At the r²SCAN level, zircon LuO4V (+1.6% (001) biaxial strain) shows an E(ε) − E(0) of 5.333 meV/atom and an avg. in-plane stress (+ = tension) of 4.035 GPa.
At the PET-OMat-S (machine-learned potential) level, MoRh3Al2 (P4/mmm) shows an elastic constant C44 of 144.0 GPa, an isotropic Poisson ratio (VRH) of 0.263, a polycrystalline P-wave velocity of 6.409 km s⁻¹, a speed of sound (shear waves, polycrystal) of 3.636 km s⁻¹ and a Debye characteristic temperature from elastic data of 500.7 K.
According to HSE06, MgPb5SSe5 (P2/m) (+3% (001) biaxial strain) (remark: without LO-TO splitting) has a highest Γ-point phonon frequency of 206 cm⁻¹.
At the PBEsol level, ordered Mg0.5Cd0.5O (Pmmn) shows a heat of formation of -1.86 eV atom⁻¹.
At the HSE06 level, Mo3Nb2Ti (Amm2) shows a density of electronic states g(E) within roughly 0.2 eV on either side of the Fermi level of 0.801 states/eV per atom.
When unstrained SiTa2 (I4/mcm) is measured, the band gap is 0 eV (metallic, no gap). According to rSCAN, SiTa2 (I4/mcm) (under uniaxial strain of +2.4% in the [100] direction, other dimensions fixed) has a calculated E_gap of 0.00 eV.
According to PET-MAD-S 1.6 (machine-learned potential), AlInLaSr (P4mm) has a modulus of rigidity (Hill average) of 21.41 GPa, a VRH Young's modulus of 54.20 GPa, an elastic constant C11 of 50.30 GPa, an elastic constant C12 of 30.45 GPa, an elastic constant C13 of 32.21 GPa and an elastic constant C33 of 57.54 GPa.
At the PBEsol level, Ba2Rh (Fm-3m) (same cell size and shape as Sr2Rh) shows a calculated E_gap of 0.00 eV.
At the HSE06 level, F4GeIn2 (I4/mmm) shows a calculated E_gap of 1.69 eV.
At the r²SCAN level, Co2FeNPd (P4/mmm) (under +1.12% shear between [110] and [001]) shows an average nearest-neighbor distance of 2.052 Å, a shortest N–neighbor distance in the first coordination shell of 1.884 Å and a distance from N to its farthest first-shell neighbor of 1.944 Å.
At the r²SCAN level, AgCdO3SV (P1) (remark: without LO-TO splitting) shows a highest Γ-point phonon frequency of 839 cm⁻¹.
At the PET-OMat-S (machine-learned potential) level, Al5CuHf (P4/mmm) shows an elastic constant C44 of 47.97 GPa, an isotropic Poisson ratio (VRH) of 0.286, a polycrystalline P-wave velocity of 5.463 km s⁻¹, a speed of sound (shear waves, polycrystal) of 2.989 km s⁻¹ and a Debye characteristic temperature from elastic data of 387.4 K.
At the PBEsol level, ordered Mg0.5Hg0.5PbP2 (I-4) shows a heat of formation of 0.06 eV atom⁻¹.
According to PBEsol, HgZn5Se6 (C222) has a hole effective mass (harmonic mean over directions) of 0.179 mₑ, a modulus of rigidity (Hill average) of 25.50 GPa, a VRH Young's modulus of 67.34 GPa, an isotropic Poisson ratio (VRH) of 0.320 and a polycrystalline P-wave velocity of 4.029 km s⁻¹.
As measured, BiKS2 (R-3m) has an optical gap of 1.55 eV (at room temperature, by diffuse reflectance, on a powder). At the DD-RSH-CAM level, BiKS2 (R3m) shows a calculated E_gap of 2.19 eV.
At the rev-vdW-DF2 level, Y4AgAl3 (Pmmm) shows a V/N of 23.3 Å³ per atom.